Calculated properties

tetragonal lead dioxide (I4/m, #87), (110) face, 15.9 Å thick film
functional: HSE06
calculated minimum direct band gap: 1.644 eV

Cu2CdGeSSe3 (Cm)
functional: HSEsol
calculated minimum direct band gap: 0.989 eV

trigonal ordered In0.75Al0.25As (P3m1, #156), (11-20) face, 10.5 Å thick film
functional: HISS
calculated minimum direct band gap: 1.922 eV

tetragonal La5As4Bi (I4/mmm, #139), (110) face, 6.2 Å thick film
functional: HSE12s
calculated minimum direct band gap: 0.225 eV

tetragonal antiperovskite Li2HOCl, two-dimensional (2D) nanosheet, layer number N = 1
functional: HSE06+D3(BJ)
calculated minimum direct band gap: 4.866 eV

BaCu2Se2 (Pnma), (001) surface, 10.6 Å film
functional: HSE06
calculated minimum direct band gap: 1.548 eV
measured: BaCu2Se2 (Pnma): optical gap = 1.8 eV (roughly, at room temperature, by optical transmission and diffuse reflectance, on a polycrystal)

SrIrZnSn (R3m), (11-20) surface, 8.8 Å film
functional: HSE06
remark: doubtful
calculated minimum direct band gap: 0.248 eV

trigonal ordered Cs0.5Na2.5Bi (P3m1, #156), (11-20) face, 10.9 Å thick film
functional: HSE06
calculated minimum direct band gap: 0.508 eV

cubic SrCaSi (F-43m, #216), (110) face, 10.4 Å thick film
functional: MS-PBEl
calculated minimum direct band gap: 0.823 eV

orthorhombic YNbIr2Sb2 (Pmn21, #31), (110) face, 8.0 Å thick film
functional: HSE06
calculated minimum direct band gap: 0.512 eV

monoclinic lead hafnate (P21/m, #11), (010) face, 8.6 Å thick film
functional: HSEsol
calculated minimum direct band gap: 3.968 eV
measured: bulk PbHfO3 (perovskite, Pbam): band gap = 3.4 eV (optical measurement)

CuSnBiSe3 (P21/m)
functional: BEEF-vdW
calculated minimum direct band gap: 0.968 eV

monoclinic Hf2ZrS2Se4 (C2/m, #12)
functional: r²SCAN+D3(BJ)
calculated minimum direct band gap: 1.043 eV

trigonal MgAuP (P3m1, #156), (11-20) face, 10.3 Å thick film
functional: HSE06
calculated minimum direct band gap: 0.543 eV

ordered Cs0.6Rb0.4I, (100)-oriented slab, ~8 Å thick ({211} of the parent cubic lattice), outermost Cs replaced by Na
functional: sX-LDA
calculated minimum direct band gap: 4.224 eV

ZrSnO4 (C2/c), (001) surface, 7.6 Å film
functional: TASK
calculated minimum direct band gap: 3.984 eV

tetragonal NaH3ZnO3 (P42bc, #106)
functional: HSEsol
calculated minimum direct band gap: 5.052 eV

tetragonal Pb4CdS5 (I4/m, #87), (001) face, 11.7 Å thick film
functional: r2SCAN
calculated minimum direct band gap: 1.919 eV

Li3BrI2 (Imm2), (010) surface, 13.1 Å film
functional: MGGAC
calculated minimum direct band gap: 5.927 eV

monoclinic CsZnBr3 (C2/m, #12), (110) face, 7.7 Å thick film
functional: HSE12s
calculated minimum direct band gap: 5.314 eV

Cs2MgCl4 (I4/mmm), (100) surface, 7.6 Å film
functional: HSE06
calculated minimum direct band gap: 5.378 eV

SrBeAsH (P3m1), (11-20) surface, 9.9 Å film
functional: HSE06
calculated minimum direct band gap: 2.409 eV

tetragonal Tl2SeI4 (I4/mmm, #139), (101) face, 5.9 Å thick film
functional: r²SCAN+SOC
calculated minimum direct band gap: 1.718 eV

tetragonal Fr2MgF4 (I4/mmm, #139)
functional: r²SCAN+SOC
calculated minimum direct band gap: 6.098 eV

orthorhombic rubidium iodate (Pmn21, #31), (110) face, 10.9 Å thick film
functional: HISS+SOC
calculated minimum direct band gap: 5.132 eV
measured: bulk RbIO3 (R3m): band gap = 4.0 eV (powder)

orthorhombic HgZn4S4Se (Imm2, #44), (100) face, 7.8 Å thick film
functional: HSEsol
calculated minimum direct band gap: 2.409 eV

Ga6P5As (P31m), (10-10) surface, 11.6 Å film
functional: SOGGA
calculated minimum direct band gap: 1.631 eV

orthorhombic Y2Se2Te (Immm, #71)
functional: PBEsol
calculated minimum direct band gap: 1.693 eV

monoclinic ZrPt2Se5Te (Cm, #8), two-dimensional (2D) nanosheet, number of layers: 2
functional: HSEsol
calculated minimum direct band gap: 1.218 eV

geikielite (magnesium titanate)
functional: HSE06
calculated minimum direct band gap: 5.392 eV
measured: band gap = 3.7 eV (298 K)

LuBiO3 (Pnma), (100) surface, 9.1 Å film
functional: HSE06
calculated minimum direct band gap: 3.266 eV

monoclinic ordered In0.5Ga0.5S (P21/m, #11), (100) face, 12.7 Å thick film
functional: r²SCAN+D3(BJ)-ATM
calculated minimum direct band gap: 1.693 eV